Calculated properties

According to DFT (r2SCAN), Li3N [Fm-3m] has an E_f of -0.30 eV/atom. As measured, Li3N (P6/mmm) has a formation enthalpy of -164.6 kJ/mol (298 K). According to a calculation of effective masses (r2SCAN on HSE06's structure, without spin-orbit coupling), AgK₂Sb [Cmcm] has a minimum eigenvalue of the hole effective-mass tensor of 1.66 m_e, an effective hole mass m_h* along the direction of largest mass of 2.24 m_e, an energy separation to the next band at the valence band maximum of 0.56 eV, a minimum interband spacing to the next-higher band over near-edge electron states of 0.19 eV, a closest approach in energy of the top valence band to the next lower band around the VBM of 0.33 eV and a mean m* of the heavier charge carrier (r²SCAN) of 1.86 m_e. According to DFT (r2SCAN), Ba3SrSn3Si [Imm2] has a magnetic moment per atom of 0.00 μB per atom. According to DFT (r2SCAN), Ga(NH2)I2 [P212121] (window: 120 400) has a frequency of the most intense Raman mode in the 120–400 cm⁻¹ range of 221 1/cm, a Raman scattering efficiency of the strongest peak in the 120–400 cm⁻¹ range of 170.4 10⁻⁹ per cm and steradian, a total Raman scattering efficiency in the 120–400 cm⁻¹ range (excluding LO modes) of 269.4 10⁻⁹ per cm and steradian, a peak area of the strongest Raman mode in the 120–400 cm⁻¹ region normalized to the area of the entire spectrum of 15 % and an ω_max(Γ) without LO-TO splitting of 3419 1/cm. According to r2SCAN+rVV10, Th₂PdTe₆ [C2/m] has a calculated VBM–CBM gap of 0.00 eV. According to r2SCAN+rVV10, Li3BiS3 [P21/m] has a mean atomic volume of 19.8 Å3/atom. According to an independent-particle absorption spectrum (r2SCAN, shifted to HSE06's gap), TaK₃Se₄ [I4̄3m] has an optical anisotropy Δn (589 nm) of 0.000, a n at 589 nm of 2.28 and a calculated energy of the absorption threshold above the fundamental gap of 0.00 eV. At the DFT (r2SCAN) level, Zn₃Pt₄Ge₅ [P4̄3m] shows an electron-phonon-coupling-weighted log-average phonon energy of 7.5 meV, a λ_L (clean limit, r2SCAN) of 49 nm, a coherence length ξ of the defect-free superconductor calculated with the r2SCAN functional of 155 nm, a relative spread of the superconducting gap Δ_k across the Fermi surface in r2SCAN of 23 % and a r2SCAN-calculated λ × mean-squared phonon energy of 124 meV². At the G0W0@r2SCAN level, chalcopyrite SnZnAs₂ (start: r²SCAN) shows a smallest direct energy gap from single-shot GW with r²SCAN orbitals and eigenvalues of 0.61 eV and an E_g,dir − E_g (G0W0 on r2SCAN) of 0.00 eV. Experimentally, SnZnAs2 (I-42d) has a band gap of 0.75 eV. According to a calculation of effective masses (r2SCAN on HSE06+D3's structure, without spin-orbit coupling), AlI3 [R-3] has a minimum eigenvalue of the hole effective-mass tensor of 1.08 m_e, an effective hole mass m_h* along the direction of largest mass of 2.48 m_e, an energy separation to the next band at the valence band maximum of 0.10 eV, a minimum interband spacing to the next-higher band over near-edge electron states of 1.30 eV, a closest approach in energy of the top valence band to the next lower band around the VBM of 0.00 eV and a mean m* of the heavier charge carrier (r²SCAN) of 1.33 m_e. According to r2SCAN+rVV10, PbSnS2 [Pmc21] has an electron DOS mass of 0.40 m_e, a smallest principal value of the conduction-band effective mass tensor of 0.19 m_e, a m*_e along the heaviest axis of 0.43 m_e, a splitting between the lowest and next conduction bands at the conduction band minimum of 0.98 eV, a m*_DOS,h of 0.66 m_e and a minimum eigenvalue of the hole effective-mass tensor of 0.35 m_e. According to r2SCAN with independent particles and HSE06's gap, HgCl₂ [Pnma] has a spread of the absorption onset energy E_onset between polarisations of 0.31 eV. At the DFT (r2SCAN) level, Ti₃B₂C₂ [R3̄m] shows a magnetic moment per atom of 0.00 μB per atom. At the DFT (r2SCAN) level, OsNiLuH₆ [R3m] (remark: the magnetic order is undecided) shows a magnetic moment per atom of 0.00 μB per atom. At the DFT (r2SCAN) level, Cd₂Ag₄Sr [P4₂/mnm] shows a mean atomic volume of 22.0 Å3/atom. According to DFT (r2SCAN), PrPd2Sn [Fm-3m] has an E_f of -0.78 eV/atom. At the rev-vdW-DF2 level, Sn2(BF4)F3 [P31m] shows a calculated VBM–CBM gap of 2.83 eV. At the DFT (r2SCAN) level, KNa₂LiS₂O₈ [P3̄] shows a mean atomic volume of 12.0 Å3/atom. According to HSE06 with spin-orbit coupling, La4BiO4(SO4)(OH)S2 [Pc] has a HSE06 spin splitting at the conduction band minimum of 570 meV, a HSE06 band gap including spin-orbit coupling of 2.52 eV, a HSE06 spin splitting at the valence band maximum of 43 meV, a HSE06 lowest direct band gap minus fundamental band gap, both including spin–orbit coupling of 0.15 eV and a HSE06 VBM valley splitting of 0.000 meV. According to DFT (PBEsol), BiHgCa [F4̄3m] has a mean atomic volume of 30.3 Å3/atom. At the r2SCAN+rVV10 level, HfNa₂Se₃ [C2/m] shows a calculated VBM–CBM gap of 1.93 eV. At the rev-vdW-DF2 level, Bi₂Po₂Te [P3̄m1] shows a magnetic moment per atom of 0.00 μB per atom. According to RPBE, Li5Mg3Pd5Ge5 [R3m] (compare: mixture) has a V_0 (RPBE) of 16.47 Å3/atom and a RPBE formation energy of -0.490 eV/atom. At the DFT (r2SCAN) level, NaP [P2₁2₁2₁] shows an effective hole mass m_h* along the direction of largest mass of 1.69 m_e, an energy separation to the next band at the valence band maximum of 0.62 eV, a minimum interband spacing to the next-higher band over near-edge electron states of 0.36 eV, a closest approach in energy of the top valence band to the next lower band around the VBM of 0.38 eV and a conduction-band complexity factor of 1.4.